formula & space group & case & theory & remark & result \\
\hline
monoclinic Pt3Si & - & Al interstitial & revTPSS & - & binding energy (BE) of one additional Al atom -1.63 eV; single-Al insertion potential -0.54 V; change in cell volume induced by one extra aluminum atom 22.1 Å³; change in total cell magnetisation on addition of one aluminum atom 0.00 Bohr magnetons \\
orthorhombic LaNi4Pt & Cmmm, #65 & (010)-oriented surface & r²SCAN & on the LaPt side of (010), O next to La, H to Pt & final-state energy for H2O dissociation onto adjacent sites (r2SCAN) -2.39 eV \\
9R perovskite barium metasilicate & - & Cu interstitial & the study of a defect (r²SCAN, against HSE06's band edges) & - & defect formation energy (DFE) with EF at the center of the band gap, under defect-favoring growth conditions 3.90 eV \\
cubic La4H & P-43m, #215 & non-spin-polarized & r²SCAN & - & mass density 5.72 g/cm³; cohesive energy (E_coh) 3.75 eV/atom; D(EF) 1.514 per eV per atom \\
cubic EuCuH3 & Pm-3m, #221 & - & r²SCAN & - & mass density 7.29 g/cm³; E_hull (compound itself excluded from the hull) 41 meV per atom; cohesive energy (E_coh) 3.02 eV/atom; D(EF) 0.04 per eV per atom \\
orthorhombic Ni7Ge4 & Imm2, #44 & - & r²SCAN & - & modulus of elasticity in shear 60 GPa; Young's modulus of elasticity 163 GPa \\
Sc2Fe3Si & P63/mmc & temperature: 1600 & PET-OMat & - & maximum minus minimum axial CTE (300–1600 K, uMLIP MD) 2.5 ×10⁻⁶ K⁻¹ \\
Y6Cu2Ag & Immm & neutral Cu vacancy & r²SCAN & - & net magnetic moment of the vacancy supercell relative to the pristine supercell 0.16 Bohr magnetons \\
monoclinic BaCaMoF7 & P21/c, #14 & - & r²SCAN+U & - & mass density 4.47 g/cm³; E_hull (compound itself excluded from the hull) 27 meV per atom \\
rhombohedral Li8As2Se & R-3m, #166 & - & r²SCAN+rVV10 & - & volume 16.4 Å³/atom \\
rhombohedral Zr35Ti36MnAl36 & R-3m, #166 & - & r²SCAN & the magnetic order is undecided & magnetic moment per atom 0.03 Bohr magnetons per atom \\
cubic Co7NiSi16 & Fm-3m, #225 & F interstitial & r²SCAN & with the framework broken & binding energy (BE) of one additional F atom -0.26 eV \\
orthorhombic La2SnO & Cmcm, #63 & - & r²SCAN+rVV10 & - & heat of formation -2.09 eV/atom \\
tetragonal Pd8In2Te & P4/mmm, #123 & - & r²SCAN & - & calculated electronic band gap 0.00 eV \\
monoclinic MgIrO4 & P2/c, #13 & - & r²SCAN & - & modulus of elasticity in shear 79 GPa; Young's modulus of elasticity 201 GPa \\
Ti3CuS & Cmcm & - & r²SCAN & - & bulk modulus K 127 GPa \\
tetragonal lithium aluminum diselenide & I-42d, #122 & - & r²SCAN+rVV10 & - & ionisation energy of a hydrogen-like donor 130.2 meV; hydrogenic donor radius 8.1 Å; static permittivity εs in the screened Coulomb potential of a point charge 6.9 \\
Sr2CoSi2O7 & P-421m & element: Co & PBEsol+U+V (U and V by linear response) & - & energy gap at the PBEsol+U+V level 4.20 eV \\
zinc metasilicate ilmenite & - & - & a hybrid's calculation of manganese's light (HSE06 ΔSCF on r²SCAN+U's structure, scaled to measurement) & - & Eem(Mn²⁺) 1.899 eV \\
CuZn2GaTe4 & I-42m & - & HSE06 with spin-orbit coupling where it matters, averaged at 300 K, over all directions & - & direction-averaged hole mass from HSE06 0.42 mₑ \\
Ag8Sn3RuTe4S8 & Fmm2 & - & r²SCAN+rVV10 & - & magnetic moment per atom 0.00 Bohr magnetons per atom \\
tetragonal MnCuAl2 & I4/mmm, #139 & (114)-oriented surface & r²SCAN & - & surface energy per unit area 1.39 J m-2 \\
rhombohedral perovskite LaCuO3 & - & (10-14)-oriented surface & r²SCAN & - & r2SCAN E_ads(H2, molecular) -0.09 eV \\
orthorhombic SnGe2O6 & Pbcn, #60 & - & r²SCAN+rVV10 & - & heat of formation -1.89 eV/atom \\
orthorhombic Ni4Pb3Sn & Pmmn, #59 & (001)-oriented surface, non-spin-polarized & r²SCAN & - & surface energy per unit area 0.88 J m-2 \\
orthorhombic ZnAl2GeN4 & Pmn21, #31 & - & r²SCAN & no self-trapped carrier was found & self-trapped hole (STH) binding energy 0.00 eV \\
Ca2MoO4 & Pbca & - & r²SCAN+U & - & modulus of elasticity in shear 58 GPa; Young's modulus of elasticity 154 GPa \\
rhombohedral YHfN2 & R-3m, #166 & dilute Au dopant & r²SCAN & - & solution energy of Au 3.37 eV; gold solution energy E_sol at saturation 3.70 eV; relaxation volume of the Au solute 1.9 Å³ \\
K2SnSe2 & P21/c & Li on Sn's site & r²SCAN+rVV10, against HSE06's band edges & - & acceptor ionisation energy (EA − EV) 0.74 eV; deepest defect energy level (above the VBM or below the CBM, whichever is closer) 0.74 eV \\
monoclinic Tb2Ir2Si & C2/c, #15 & - & r²SCAN & - & mass density 12.29 g/cm³; E_hull (compound itself excluded from the hull) 27 meV per atom; D(EF) 0.65 per eV per atom \\
Fe14GaGe & P4/mmm & - & r²SCAN & - & magnetic moment per atom 2.33 Bohr magnetons per atom \\
trigonal Bi3AuSe2 & P-3m1, #164 & - & r²SCAN+rVV10 & - & magnetic moment per atom 0.00 Bohr magnetons per atom \\